Computed values

When hexagonal TiWN2 (P-6m2) is calculated with r²SCAN, the atomic volume is 9.9 A^3/atom.
We ran r2SCAN+rVV10 on monoclinic Sc2HfS4 (C2/m) and found that its atomic volume is 19.4 A^3/atom.
We ran r2SCAN+U on Ni4Ta2O9 (P-3c1) and found that its atomic volume is 10.6 A^3/atom.
When monoclinic Na2CaNb4O8 (P2/c) is calculated with HSE, the atomic volume is 11.6 A^3/atom.
We ran r²SCAN on cubic Co3Ge3Si4 (Im-3m) and found that its atomic volume is 13.2 A^3/atom.
We ran r²SCAN on orthorhombic HfTa2Nb3Ga2 (Pmm2) and found that its atomic volume is 17.6 A^3/atom.
We ran r2SCAN+U on rhombohedral NbV3O6 (R3) and found that its atomic volume is 10.7 A^3/atom.
We ran r²SCAN on trigonal Co2H (P-3m1) and found that its atomic volume is 7.7 A^3/atom.
We ran r²SCAN on tetragonal Pd4Au3In (I4/mmm) and found that its atomic volume is 16.4 A^3/atom.
When rhombohedral Sn4As2Te (R-3m) is calculated with r²SCAN, the atomic volume is 27.4 A^3/atom.
When orthorhombic Dy2Cu2Ge3 (Cmcm) is calculated with r²SCAN, the atomic volume is 18.0 A^3/atom.
When hexagonal Zr3Nb2Ge3 (P63/mcm) is calculated with r²SCAN, the atomic volume is 18.6 A^3/atom.
We ran r²SCAN on rhombohedral MgMn(CN2)2 (R-3m) and found that its atomic volume is 11.1 A^3/atom.
When monoclinic Ag2Ge2Sb2Se5S (P21) is calculated with r²SCAN, the atomic volume is 26.0 A^3/atom.
When hexagonal MgAg3 (P63/mmc) is calculated with r²SCAN, the atomic volume is 17.4 A^3/atom. In experiments on MgAg3 (Pm-3m), the volume is 17.34 Å³/atom (diffraction).
When Ge3Te4 (R-3m) is calculated with optB86b-vdW, the atomic volume is 27.4 A^3/atom.
When Cs2Co3NbS4 (C222) is calculated with r²SCAN, the atomic volume is 21.4 A^3/atom.
When trigonal Cu7S3Cl4 (P3m1) is calculated with r²SCAN, the atomic volume is 18.7 A^3/atom.
When rhombohedral FePtO2 (R-3m) is calculated with r2SCAN+U, the atomic volume is 11.6 A^3/atom.
We ran r²SCAN on tetragonal TaWSi4 (P4/nmm) and found that its atomic volume is 13.9 A^3/atom.
We ran r²SCAN on orthorhombic CaRhIn2 (Cmcm) and found that its atomic volume is 22.2 A^3/atom.
When monoclinic KCaMoReO8 (P2/c) is calculated with r²SCAN, the atomic volume is 14.5 A^3/atom.
We ran r2SCAN+rVV10 on hexagonal SnAs (P63/mmc) and found that its atomic volume is 29.3 A^3/atom.
When PdTe2 (P-3m1) is calculated with r2SCAN+rVV10, the atomic volume is 24.5 A^3/atom. As measured, PdTe2 (P-3m1) has a volume of 23.90 Å³/atom (113 K, diffraction).
We ran r2SCAN+rVV10 on trigonal TaInAsSe (P3m1) and found that its atomic volume is 22.9 A^3/atom.
We ran r²SCAN on cubic Cu3Ga (Fm-3m) and found that its atomic volume is 12.2 A^3/atom.
We ran r²SCAN on tetragonal Zn2Be11S12 (I-4m2) and found that its atomic volume is 14.9 A^3/atom.
We ran r2SCAN+rVV10 on orthorhombic Zn2SnSeSCl4 (Pmm2) and found that its atomic volume is 25.2 A^3/atom.
We ran r²SCAN on C15 ZrMo2 (Fd-3m) and found that its atomic volume is 18.3 A^3/atom. Measurements on it find a volume of 18.15 Å³/atom (diffraction).
We ran r²SCAN on triclinic BeMo3Se4 (P1) and found that its atomic volume is 19.7 A^3/atom.
We ran r2SCAN+rVV10 on stibnite-type BiSbSe3 and found that its atomic volume is 28.0 A^3/atom.
When AuGe (Pmma) is calculated with r²SCAN, the atomic volume is 20.5 A^3/atom.